Simulation summary

HfTiO4 (I-4m2), -3% biaxial strain in the (100) plane by GGA-PBE → lattice constant c 9.858 Å, density 6.419 g/cm³, mean distance to the nearest neighbour 1.965 Å, shortest distance from Hf to its first shell of neighbours 1.987 Å, longest distance from Hf to its first shell of neighbours 2.198 Å, strain normal to the (100) plane 2.304 %; vs expt.: unstrained HfTiO4 (Pbcn): density 7.21 g/cm³
InCu7O4 (P2/m) by r2SCAN meta-GGA → lattice constant a 4.363 Å, lattice constant b 5.830 Å, lattice constant c 6.780 Å, density 6.094 g/cm³, mean distance to the nearest neighbour 1.896 Å, β of the conventional cell 99.84 °
ZrSiC2 (P3m1, #156), with the lattice vectors of TaSiC2 by GGA-PBE → theoretical smallest direct gap 0.663 eV
In2AgIrBa (I4mm, #107) by GGA-PBEsol → formation energy -0.2 eV per atom
ordered Mg0.25Zn0.75O (P3m1, #156), -2% uniaxial deformation along [0001] by GGA-PBEsol (remark: doubtful: the differences between the cells may be largely numerical noise or rounding) → hole mass (harmonic mean over directions) 0.618 m_e
AgCuAl2 (Pmm2), +1.5% uniaxial strain along [001] by GGA-PBE → volume 15 Å³ per atom
TaTeSe, sheet, +1.6% uniaxial strain in its plane, at right angles to a shortest lattice vector by r2SCAN meta-GGA → transverse strain in the plane -0.497 %
ZrHf2SiO8 (I-4m2, #119) by PET-OMat-S (machine-learned potential) → volume 12 Å³ per atom
Ru3WO8 (Pmmm, #47) by r2SCAN meta-GGA → volume 11 Å³ per atom
beta-Si3N4 (P63/m), started as P63 by PET-OMat-S (machine-learned potential) → shear modulus (Hill average) 117.7 GPa, Young's modulus (Hill average) 301.8 GPa, elastic constant C11 399.7 GPa, elastic constant C12 174.9 GPa, elastic constant C13 106.2 GPa, elastic constant C33 506.9 GPa; vs expt.: shear modulus 120 GPa (β, ceramic, sintered with 2 wt% Al2O3 and 6 wt% Y2O3, over 99.5% dense), Young's modulus 310 GPa (ceramic, hot-pressed, Si3N4 > 95%), C11 433 GPa (single crystal, Brillouin scattering), C12 195 GPa (single crystal, Brillouin scattering), C13 120 GPa (β, single crystal, single-crystal grains in sintered ceramic), C33 600 GPa (β, whiskers)
GaYN2 (I4_1/amd, #141) by GGA-PBEsol → volume 12 Å³ per atom
Al8Cu4Lu (I4/mmm, #139), ε_biax = +1% in the (001) plane, all other strains zero by GGA-PBE → density of states within about 0.4 eV of the Fermi level 0.282 states/eV per atom, energy relative to the unstrained cell 2.091 meV/atom, mean in-plane stress, positive in tension 2.347 GPa
gallium antimonide (GaSb) by GGA-PBE → bulk modulus 46 GPa; vs expt.: bulk modulus 56.43 GPa
NiCoMo2P2 (P-62m, #189) by GGA-PBE → formation energy -0.6 eV per atom
SnFe3 (P6_3/mmc, #194), antiferromagnetic order between adjacent (0001) planes by GGA-PBEsol → volume 13 Å³ per atom; vs expt.: SnFe3 (P63/mmc): volume 13.98 Å³/atom (diffraction)
Pb2Ge2Se3Te3 (Cm), -3% biaxial strain in the (001) plane by DFT-LDA → theoretical band gap 0.0 eV
Sc2AlInN4 (Pmm2), -1.6% biaxial strain in the (001) plane by SevenNet-l3i5 (machine-learned potential) → volume 11 Å³ per atom
Ni2CoRb3F9 (P6_3/mmc, #194) by PBE+U → magnetic moment 0.0 μB per atom
alpha-FePO4 (P3121) by GGA-PBE (remark: not the ground state) → volume 15 Å³ per atom; vs expt.: volume 13.66 Å³/atom (293 K, diffraction)
MoSeTe, two-dimensional crystal, +2.4% in-plane biaxial strain by GGA-PBE (remark: doubtful) → ionization energy 5.5 eV
Ni4Co3Mn3 (P4mm, #99) by GGA-PBE → volume 11 Å³ per atom
thallium bismuth selenide (TlBiSe2) (R-3m, #166), +1% isotropic strain within the (0001) plane by SevenNet-l3i5 (machine-learned potential) (remark: without LO-TO splitting) → highest zone-center phonon 136 cm⁻¹
Sn2CuAu (Pnnm, #58) by r2SCAN meta-GGA → longest distance from Cu to its first shell of neighbours 2.880 Å
RuTiSr2O6 (I4/m, #87), +1.6% isotropic strain within the (001) plane by GGA-PBEsol (remark: doubtful: the run may have ended in a false, metastable or unconverged electronic or spin state) → magnetic moment 0.0 μB per atom
TiSeTe (Pm, #6) by PBE+D3(BJ) → mean distance from the Ti site to its 8 nearest neighbours 2.860 Å
GaCuSSe (P3m1, #156), -1% isotropic strain within the (11-20) plane by GGA-PBE → volume 21 Å³ per atom
In2BAs3 (P3m1) by GGA-PBE → bulk modulus 58 GPa
NbSiC2 (P3m1, #156) by r2SCAN meta-GGA → theoretical band gap 0.0 eV
ordered SnS0.4Se0.6 (R-3m, #166), -3% uniaxial deformation along [100] by r2SCAN meta-GGA → energy relative to the unstrained cell 4.743 meV/atom, uniaxial stress, positive in tension -1.828 GPa
ReMo3S8 (P-6m2, #187) by GFN1-xTB (tight binding) (remark: doubtful: it relaxed to a cell whose proportions differ from the given one's by over 8%; without LO-TO splitting) → highest zone-center phonon 403 cm⁻¹
ordered Ta0.5Nb0.5Mo (P2/m, #10) by GGA-PBEsol → lattice constant a 2.802 Å, lattice constant b 4.456 Å, lattice constant c 5.305 Å, density 11.84 g/cm³, mean distance to the nearest neighbour 2.741 Å, β of the conventional cell 99.52 °
AlB2-type molybdenum diboride, -2% isotropic strain within the (0001) plane by GGA-PBE → density of states within about 0.2 eV of the Fermi level 0.483 states/eV per atom, mean Fermi velocity 6.571 10⁵ m/s